DFT results

crystal	symmetry	system	method	remark	result	experiment
Rh4Sn3Pb5	P-43m	+2.4% [110] uniaxial strain, lateral dimensions fixed	HSEsol+SOC	-	energy relative to the unstrained cell 6.154 meV/atom; uniaxial stress, positive in tension 3.472 GPa	-
RbTlCuAuI4	C2	-1% [100] uniaxial strain	TASK	-	calculated band gap 3.13 eV	-
CsLaS2	P63/mmc	-	GGA-PBEsol	-	mean electron mass 0.60 m_e	-
MgAuCuGa	F-43m	-	r²SCAN	-	lowest optical phonon at the zone centre (negative if imaginary) 81.61 cm⁻¹	-
Ba2InO3Br	P4/nmm	+2% (001) biaxial strain	PET-OMat-S (machine-learned potential)	-	energy relative to the unstrained cell 5.934 meV/atom; mean in-plane stress, positive in tension 2.265 GPa	-
AgAlS2	P3m1	-	AM05	without LO-TO splitting	top optical phonon 443 cm-1	-
LaCN2I	P21/m	-	PET-OMAD-S (machine-learned potential)	without LO-TO splitting	top optical phonon 1972 cm-1	-
ZnZrF6	R-3	+0.8% uniaxial strain along [0001]	GGA-PBEsol	-	mean transverse strain -0.314 %	-
CrPt	P4/mmm	-	GGA-PBEsol	not the ground state; doubtful	net moment 0.42 μB/atom	-
Zn3PCl2I	Pm	-	GGA-PBEsol	-	mean electron mass 0.24 m_e	-
Mg3ZnO4	Cmmm	+2% biaxial strain parallel to (001), zero out-of-plane strain	SCAN+rVV10	-	energy relative to the unstrained cell 9.773 meV/atom; mean in-plane stress, positive in tension 8.254 GPa	-
K2TlCl3	Immm	-	AK13	-	mean electronic relative permittivity 2.422; long-wavelength refractive index (mean over directions) 1.556	-
Ba2Zn	I4/mmm	-	HSE	-	calculated band gap 0.00 eV	-
AuCuGa2Se4	I-4	-	SevenNet-l3i5 (machine-learned potential)	-	energy of formation -0.39 eV/atom	-
K2MgH3F	Immm	-	LDA	-	calculated smallest direct gap 3.741 eV	-
CaCuZn2	R3m	-	r²SCAN	-	density of states within about 0.2 eV of the Fermi level 0.437 states/eV per atom; mean Fermi velocity 7.423 10⁵ m/s; Drude plasma energy (mean over directions) 6.578 eV; Drude plasma energy (in the basal plane) 7.518 eV; Drude plasma energy (along c) 4.096 eV; resistivity times mean free path, ρλ (mean over directions) 10.67 10⁻¹⁶ Ω m²	-
Al4AsSb3	P3m1	+3% [0001] uniaxial strain	PET-OMat-S (machine-learned potential)	-	volume 29.1 Å³/atom	-
YLu2TaO7	Cmcm	-	r²SCAN	-	mean electronic relative permittivity 4.329; long-wavelength refractive index (mean over directions) 2.080	-
Mg2AuN	R3m	-	rMGGAC	-	density of states within about 0.2 eV of the Fermi level 0.126 states/eV per atom	-
FeGaGe	P4/nmm	-	SevenNet-l3i5 (machine-learned potential)	-	volume 14.9 Å³/atom	-
MgIn2S4	I-4	-	r²SCAN	-	volume 25.5 Å³/atom	MgIn2S4 (Fd-3m): volume = 21.80 Å³/atom (diffraction)
V2O	P-3m1	-	GGA-PBEsol	-	volume 10.2 Å³/atom	-
RbNaMg2As2	P4mm	-	PET-OMat-S (machine-learned potential)	-	shear modulus (Hill average) 12.23 GPa; Young's modulus (Hill average) 29.88 GPa; elastic constant C11 61.44 GPa; elastic constant C12 6.13 GPa; elastic constant C13 11.81 GPa; elastic constant C33 14.21 GPa	-
cubic BaSi2	-	-1.2% (001) biaxial strain	PBEsol+D3(BJ)-ATM+SOC	without LO-TO splitting	top optical phonon 405 cm-1	BaSi2 (orthorhombic, Pnma): highest zone-centre phonon = 486 cm⁻¹ (film, Raman microscopy)